Computed values

According to HSEsol, hexagonal CuErSi (P6$_3$/mmc) has an electronic density of states near the Fermi level (within about 0.4 eV) of 0.265 states/eV per atom, a spin polarization around the Fermi energy of 20.42 % and a largest local magnetic moment (spin contribution) of 3.029 Bohr magnetons. As measured, CuErSi (P63/mmc) has an ordered moment of 9.1 μB (for Er, neutron powder diffraction).

At the DFT-PBEsol level, As substituting for Al in γ-TiAl (P4/mmm) (12.5% As) shows an electronic density of states near the Fermi level (within about 0.4 eV) of 0.771 states/eV per atom.

According to PET-OMAD-S (machine-learned potential), monoclinic Cu$_4$Pt$_3$ (C2/m) has a bulk modulus B of 191 GPa.

At the DFT-PBEsol level, hexagonal AuV$_4$C$_2$S (P-6m2) shows an electronic density of states near the Fermi level (within about 0.4 eV) of 0.654 states/eV per atom.

At the DFT-HSE06 level, the (11-20) surface plane of rhombohedral Ga$_4$Ni$_2$CoCa (R-3m) (film thickness 4.0 Å) (remark: doubtful: it includes the strain energy of another functional's geometry) shows a surface formation energy of 1.27 J/m2.

According to HISS, monoclinic PbCs$_2$Te$_2$ (C2/c) has a calculated largest E$_g$ near the Fermi energy of 2.193 eV and a calculated electronic gap between occupied and empty levels of 2.193 eV.

According to DFT-r2SCAN, the (100) surface of Rh2O3(II)-type Fe2O3 (Pbcn) (6.9 Å film) has a nearest-neighbor distance averaged over all atoms of 1.925 Å, a film thickness measured between the outermost atomic centers of 5.800 Å and a separation of the closest pair of atoms of 1.859 Å.

At the DFT (LDA) level, the (10-10) surface plane of hexagonal NiCo$_3$ (P6$_3$/mmc) (film thickness 8.5 Å) shows a workfunction of 5.00 eV.

At the vdW-DF3-opt2 level, Ti substituting for Sc in ScRhGe (Pnma) (1 in 8) (remark: doubtful: it includes the strain energy of another functional's geometry) shows a substitution energy of 0.80 eV.

At the DFT-r2SCAN level, the (010) surface plane of monoclinic RaS$_2$ (C2/c) (film thickness 7.2 Å) (remark: doubtful: it includes the strain energy of another functional's geometry) shows a surface formation energy of 0.64 J/m2.

At the PET-OMat-S (machine-learned potential) level, RhCo (I41/amd) shows an E$_{form}$ of 0.06 eV per atom.

According to DFT-r2SCAN, neutral V$_\text{Ta}$ (3-fold site) in trigonal NbTaC$_2$ (P31m) (36-atom supercell) has an average outward relaxation of the first-neighbor shell around the defect of 0.458 Å and a max. displacement of host atoms of 0.459 Å.